DFT results

At the r²SCAN+rVV10 level, Cu1 In4 (Im-3m) shows a current spin polarisation (positive for majority spin) of 0.00 %, an RMS Fermi velocity vF,rms of 12.11 10⁵ m/s, a minimum directional plasma frequency of 8.19 eV, a bulk resistivity times mean free path, ρ0λ of 9.2 10⁻¹⁶ Ω m², a ρλ along the best axis of 9.2 10⁻¹⁶ Ω m² and a worst-axis ρλ product of 9.2 10⁻¹⁶ Ω m².
At the Meep, on r²SCAN+rVV10 level, Y6FeSb2 (P-62m) shows a polarization extinction ratio (PER) of the wire grid at 248 nm of 25.2 dB and a wire-grid polarizer transmittance at 248 nm of 46 %.
At the r2SCAN level, ReAlGe (P4/nmm) shows a density ρ of 11.01 g/cm3 and a decomposition energy ΔEd (compound minus competing phases) of 33 meV/atom.
According to r2SCAN, P2 Pd7 Zn1 (I4/mmm) has a ΔEf of -0.50 eV/atom.
According to r2SCAN, TbHI2 (R3m) has an average volume per atom of 28.0 Å3/atom.
According to r2SCAN, B2 La3 N4 (Immm) has a bulk modulus of 144 GPa.
At the r²SCAN+rVV10 level, As3 Ga5 Te3 (Cm) shows an average volume per atom of 26.0 Å3/atom.
At the G₀W₀@r²SCAN level, Ba2 Rh2 Sn1 (C2/c) shows a G0W0 quasiparticle lifetime of electrons 2 eV above the Fermi level of 7.0 fs, an inelastic mean free path of electrons at 2 eV from one-shot GW of 1.7 nm, an inelastic mean free path of electrons at 5 eV from one-shot GW of 0.64 nm, a G0W0 quasiparticle lifetime of holes 2 eV below the Fermi level of 3.1 fs and a hole λ_inel (2 eV, G₀W₀) of 0.4 nm.
At the Meep, on r²SCAN with the gap of HSE06 level, nickel orthovanadate (Ni3V2O8) (Cmce) shows a polarization extinction ratio (PER) of the wire grid at 365 nm of 0.4 dB and a wire-grid polarizer transmittance at 365 nm of 96 %.
At the HSE06 level, Bi3 O7 Sb1 (Cmcm) (carriers: both) shows a minimum same-k energy spacing between the topmost valence band and the next near the valence band maximum in HSE06 of 0.00 eV, a HSE06 mean carrier mass ratio ⟨m*⟩_heavier/⟨m*⟩_lighter of 1.19 and a heavier-carrier mean m* from HSE06 of 2.18 m₀.
At the HSE06 level, Bi1 S6 Y3 (P21/m) shows a computed VBM–CBM gap of 2.71 eV.
According to r²SCAN+rVV10, As1 Cr1 S3 (C2/m) has a density ρ of 3.54 g/cm3, a decomposition energy ΔEd (compound minus competing phases) of 90 meV/atom and a crystal binding energy relative to isolated atoms of 3.73 eV/atom.
At the HSE06, on the structure from r²SCAN+U level, K2 Mn1 O7 V2 (P-421m) shows a high-frequency relative permittivity of 2.89.
At the r2SCAN level, Bi3 Np1 (I4/mmm) shows a solar absorption efficiency of a flat surface of 33 %, a visible light transmittance of a film 10 nm thick of 25 %, a localised surface plasmon Q factor (−ε1/ε2) for 633 nm light of 0.50, a power reflection coefficient at 633 nm of 64 % and an a* minus b* in the CIE L*a*b* colour space of 2.9.
At the r²SCAN+rVV10 level, the (110) face of Nb2 O8 Ti1 Zn1 (C2/c) shows a γ_surf of 1.22 J/m².
According to r2SCAN, Al1 N2 Ti1 (P4/mmm) has a bulk modulus of 279 GPa.
According to r2SCAN, the (20-23) face of S3 Sb1 Sc4 (P63/mmc) has a γ_surf of 0.94 J/m².
According to r²SCAN+rVV10, the (10-10) face of thallium hexafluoroarsenate (TlAsF6) (R-3) has a γ_surf of 0.23 J/m².
At the r2SCAN level, the (101) face of Bi4 La2 Zn1 (P-4m2) shows a γ_surf of 0.69 J/m².
At the HSE06 level, chalcopyrite-type zinc tin phosphide shows a lattice contribution to the a-axis thermal conductivity at 300 K (HSE06 + BTE) of 36.91 W/mK, a lattice thermal conductivity along the b axis at 300 K from the Boltzmann transport equation with HSE06 of 36.91 W/mK, a BTE-predicted c-direction phonon thermal conductivity κph at 300 K in HSE06 of 38.86 W/mK, a thermal-conductivity-weighted median phonon mean free path at 300 K from HSE06 BTE calculations of 434.4 nm, a Tr(κL)/3 of the isotope-pure crystal at 300 K from the phonon Boltzmann equation with HSE06 of 42.31 W/mK and a 4-phonon scattering normalised by total scattering for heat-transporting modes at 300 K (phonon Boltzmann equation, HSE06 hybrid DFT) of 13.2 %. When ZnSnP2 (I-42d) is measured, the thermal conductivity is 4.2 W/(m K) (polycrystal, 300 K, flash thermal diffusivity).
At the Boltzmann equation in r²SCAN+U level, Mg1 Ni4 O8 (R-3m) shows a relative contribution of phonon coherences to the lattice thermal conductivity at 300 K (BTE, r2SCAN+U) of 1.08 % and an average frequency-normalised phonon broadening at 300 K at the r2SCAN+U level of 0.6 %.
According to DD-r²SCANH with spin-orbit coupling, tetragonal silver gallium sulfide has a computed VBM–CBM gap of 2.65 eV. In the lab, it shows a band gap of 2.56 eV.
According to r²SCAN, from the optical spectrum, iridium ditelluride (IrTe2) (P-3m1) has a plasma frequency of the Drude term of 5.03 eV. When it is measured, the plasma energy is 4.84 eV (roughly, in the basal plane, at 300 K, by optical reflectance, on a single crystal).
At the r²SCAN+rVV10, from the elastic constants level, calcium oxide (CaO) shows a polycrystalline P-wave velocity VP of 8.25 km/s, a vt (polycrystal) of 4.96 km/s and a Debye characteristic temperature from elastic data of 684 K. When it is measured, the longitudinal speed of sound is 7.933 km/s (rock salt, 273 K, Hill average of single-crystal constants, ultrasonic pulse), the transverse speed of sound is 4.92 km/s (298 K) and the Debye temperature is 648 K (from elastic constants at 80-270 K).
At the r2SCAN level, the (001) surface of Mg7Al22O40 (Cm) (remark: may be polar) shows a γ_surf of 2.85 J/m².
According to Boltzmann equation in r²SCAN, Na5 Nb1 O5 (C2/c) has a Wigner coherence term as a fraction of the total lattice thermal conductivity at 300 K (r2SCAN, Boltzmann transport) of 15.85 %, a κph anisotropy (most conductive over least conductive direction) at T = 300 K in r2SCAN of 1.38, a lowest directional κL at 300 K (r2SCAN) of 2.77 W/mK, a r2SCAN average phonon linewidth-to-frequency ratio at 300 K of 3.2 % and a Tr(κL)/3 at 300 K from DFT (r2SCAN) and the Boltzmann transport equation of 3.21 W/mK.
At the r2SCAN level, Si1 Ta1 Zr1 (Pnma) shows an average volume per atom of 17.9 Å3/atom.
According to r2SCAN, C2 Na2 Pd1 (P-3m1) has a ΔEf of -0.03 eV/atom.
At the r²SCAN+U with the gap of HSE06, with independent particles level, gadolinium chromium borate (GdCr3(BO3)4) (R32) shows a film extinction coefficient at 193 nm of 0.22 and a n (film, λ = 193 nm) of 2.27.
At the HSE06 level, La1 O1 Sn1 (R-3m) shows a net magnetic moment μ of 0.00 μB/atom.
At the r²SCAN+U level, Ba1 O8 V3 (P21/m) shows a phonon mean free path at 50% cumulative lattice thermal conductivity at 300 K (BTE, r2SCAN+U) of 1.2 nm and a relative weight of four-phonon processes in the scattering of heat-conducting phonons at 300 K (r2SCAN+U Boltzmann transport) of 25.9 %.
At the r2SCAN level, Ca2 La1 N2 (R-3m) shows a computed VBM–CBM gap of 0.00 eV.